First-principles data

Measurements on CoS2 (Pa-3) find a volume of 14.16 Å³/atom (295 K, diffraction). Within MACE-MPA-0 (machine-learned potential), cattierite (cobalt disulfide) is found to have a V/N of 13.5 A^3/atom.

Within revPBE, the gallium aluminum oxide GaAlO₃ in R32, rhombohedral is found to have a V/N of 9.7 A^3/atom.